Simulation summary

[r2SCAN+SOC] trigonal MoSiC₂ (#156): average band velocity magnitude at EF = 3.648 10⁵ m/s
[DFT-LDA] orthorhombic AgGaOSe (#25), at 2 GPa (remark: doubtful): average band velocity magnitude at EF = 5.962 10⁵ m/s
[AM05] trigonal AgAuCuSn (#156) (remark: doubtful): average band velocity magnitude at EF = 9.632 10⁵ m/s
[LAK] orthorhombic Ru₃Ir (#25) (remark: doubtful): average band velocity magnitude at EF = 5.332 10⁵ m/s
[DFT-LDA] tetragonal MgZnSe₂ (#123): average band velocity magnitude at EF = 3.428 10⁵ m/s
[GGA-PBEsol] tetragonal Co₂GaSn (#123), at 9 GPa: average band velocity magnitude at EF = 4.345 10⁵ m/s, largest local magnetic moment (spin contribution) = 0.681 Bohr magnetons
[DFT-LDA] hexagonal EuGe₂ (#191): average band velocity magnitude at EF = 3.227 10⁵ m/s, largest local magnetic moment (spin contribution) = 6.492 Bohr magnetons
[GGA-PBEsol] rhombohedral CuRhO₂ (#166), at 6 GPa (remark: doubtful): average band velocity magnitude at EF = 3.417 10⁵ m/s
[GGA-PBE] cubic PtAg (#221): average band velocity magnitude at EF = 3.711 10⁵ m/s
[GGA-PBE] hexagonal Cu₂SnBi (#187) (remark: doubtful): average band velocity magnitude at EF = 8.453 10⁵ m/s
[GGA-PBE] PtCoO2 (R-3m), +1% uniaxial strain along [0001]: average band velocity magnitude at EF = 5.952 10⁵ m/s
[GGA-PBEsol] TiO (P42/mmc), at 10 GPa: average band velocity magnitude at EF = 2.149 10⁵ m/s
[PBE+rVV10L] hexagonal MnTe (#194), +1% biaxial strain in the (11-20) plane: average band velocity magnitude at EF = 3.453 10⁵ m/s, largest local magnetic moment (spin contribution) = 3.747 Bohr magnetons [experimental value: MnTe (P63/mmc): ordered moment 4.62 μB (for Mn, at 2 K, by neutron diffraction, on a single crystal)]
[DFT-LDA] hexagonal HfTiN₂ (#187), +2.25% shear strain between [11-20] and [1-100] (remark: doubtful): average band velocity magnitude at EF = 4.198 10⁵ m/s
[LDA+SOC] rhombohedral MgSnSb₂ (#160), on the lattice of MgSnBi2: average band velocity magnitude at EF = 3.356 10⁵ m/s
[PW91] orthorhombic CoAg₃ (#25), +3% uniaxial strain along [100], other dimensions held (remark: doubtful): average band velocity magnitude at EF = 2.548 10⁵ m/s